## Mo₁₅Co (space group Pm-3m, No. 221), uniaxially strained by +1.5% along [111]
SevenNet-0 (machine-learned potential) results
volume: 15.6 Å³/atom

## CO₂ (space group R-3c, No. 167), P = 1 GPa
r2SCAN+D3(BJ) results
volume: 12.8 Å³/atom
experimental value: CO2 (Pa-3) at ambient pressure: volume = 14.82 Å³/atom (150 K, diffraction)

## cubic NO₂ (space group Im-3, No. 204)
MACE-MPA-0+D3(BJ) (machine-learned potential) results
volume: 14.5 Å³/atom
experimental value: volume = 12.94 Å³/atom (100 K, diffraction)

## WIrO₄ (space group Cmmm, No. 65), biaxially strained by +0.5% in the (100) plane
DFT-PBEsol results
volume: 11.1 Å³/atom